Task: estimate the HSE06 result for tetragonal Ge2BP (I-42d).
Answer: calculated minimum direct energy gap 1.14 eV and calculated SOC-corrected band gap 0.97 eV

Q: What does r2SCAN give for rhombohedral Pt8Ac3Rb (R3m)?
A: The calculated density is 15.33 g cm⁻³, the energy above the convex hull of competing phases is 48 meV per atom, the atomisation energy per atom is 5.64 eV per atom and the DOS at the Fermi level is 0.66 per eV per atom.

Task: estimate the r²SCAN+rVV10 result for monoclinic Cr3TlS5 (C2/m).
Answer: total magnetic moment per atom 0.00 μB per atom

Q: What does r2SCAN give for a dilute Na impurity in rhombohedral Ta4C2N (R-3m)?
A: The solution enthalpy ΔH_sol of sodium is 0.07 eV, the Na dissolution enthalpy under solute-saturated conditions is 0.07 eV and the Na-induced volume change per dopant atom is -0.3 Å³.

Task: estimate the r2SCAN result for tetragonal Ca2SiN2 (P42/mbc) (spin-paired calculation).
Answer: calculated density 3.01 g cm⁻³, atomisation energy per atom 4.87 eV per atom and DOS at the Fermi level 0.074 per eV per atom

Task: estimate the r2SCAN result for cubic Zn3Hf3O (Fd-3m).
Answer: B0 143 GPa

Q: What does r2SCAN give for the (001) monoclinic Cu2SiTe3 surface (Cc) (remark: may be polar)?
A: The specific surface energy is 0.39 J/m2.

Task: estimate the r²SCAN+rVV10 result for monoclinic MoTa6 (C2/m).
Answer: volume per atom 17.5 Å³ per atom

Task: estimate the r2SCAN result for the (010) surface of CuBeGaSe3 (Cm).
Answer: r²SCAN adsorption energy of H2O -1.19 eV

Task: estimate the r2SCAN result for the (100) surface of Ti2Se (Pnma).
Answer: work function φ 3.95 eV

Q: What does HSE06 give for triclinic Ti15Cu8SiO40 (P1) (remark: the magnetic order is undecided)?
A: The total magnetic moment per atom is 0.00 μB per atom.

Task: estimate the HSE06 result for orthorhombic AlNdSrO4 (Cmcm) (remark: 4f levels left out).
Answer: calculated band gap Eg 4.59 eV

Task: estimate the HSE06 result for tetragonal mercuric molybdate (HgMoO4) (I41/a).
Answer: total magnetic moment per atom 0.00 μB per atom

Q: What does r2SCAN give for rhombohedral Ir3Co2 (R-3m)?
A: The volume per atom is 13.1 Å³ per atom.

Q: What does r²SCAN+rVV10 give for Ca2AlF7 (Pnma)?
A: The volume per atom is 12.6 Å³ per atom.
As measured, it has a volume of 12.84 Å³/atom (diffraction).

Task: estimate the r²SCAN+U result for CdV4O10 (P-1).
Answer: B0 105 GPa

Task: estimate the r2SCAN result for a dilute Ni impurity in monoclinic Nb2Ti (C2/m).
Answer: solution enthalpy ΔH_sol of nickel -0.47 eV, Ni dissolution enthalpy under solute-saturated conditions 0.37 eV and Ni-induced volume change per dopant atom -8.7 Å³

Task: estimate the PBEsol result for tetragonal AgPd2Ca (I4/mmm).
Answer: total magnetic moment per atom 0.00 μB per atom

Task: estimate the r2SCAN result for Heusler InZrAu2.
Answer: volume per atom 19.4 Å³ per atom
In experiments on it, the volume is 19.05 Å³/atom (diffraction).

Task: estimate the r²SCAN+rVV10 result for monoclinic BaTeSe2 (Pm).
Answer: volume per atom 31.3 Å³ per atom

Q: What does r2SCAN give for the (001) surface plane of cubic lanthanum metal (La) (Im-3m)?
A: The specific surface energy is 0.65 J/m2.

Task: estimate the r2SCAN result for orthorhombic PbZn5La2 (Cmcm).
Answer: average vacancy-set energy 1.37 eV

Task: estimate the r²SCAN+rVV10 result for tetragonal Ir3Ni3Ti2 (P4mm).
Answer: ΔEf -0.59 eV per atom

Task: estimate the r²SCAN+rVV10 result for orthorhombic Ga2Sr2O5 (Ima2).
Answer: splitting between the lowest and next conduction bands at the conduction band minimum 2.92 eV, minimum energy spacing between the highest and second-highest valence bands near the band edge 0.31 eV, hole effective mass in the lightest direction 0.50 mₑ, magnitude of the exchange splitting of the valence band edge 0.00 eV and splitting between the top two valence bands at the VBM 0.34 eV

Task: estimate the r2SCAN result for orthorhombic Hf4BeSr23O32 (Cmmm).
Answer: volume per atom 17.2 Å³ per atom

Q: What does r²SCAN+rVV10 give for rhombohedral Mn3Pb2O8 (R-3m)?
A: The total magnetic moment per atom is 0.00 μB per atom.

Q: What does PBEsol give for trigonal Ti6CN (P-31c)?
A: The ΔEf is -0.75 eV per atom.

Task: estimate the optB86b-vdW result for ilmenite-type lithium metaarsenate.
Answer: volume per atom 9.7 Å³ per atom
Measurements on it find a volume of 9.48 Å³/atom (diffraction).

Task: estimate the r2SCAN result for the (310) monoclinic Cu2Ba2S3 surface (C2/m).
Answer: E_vac − E_VBM 3.48 eV

Q: What does HSE06 give for spiroffite-type Co2Te3O8?
A: The calculated minimum direct energy gap is 3.91 eV.

Task: estimate the r²SCAN+rVV10 result for the (111) B2 ZnSc surface (Pm-3m).
Answer: work function φ 3.47 eV

Task: estimate the r2SCAN result for monoclinic Co3Sc2Si5 (C2/c).
Answer: calculated band gap Eg 0.00 eV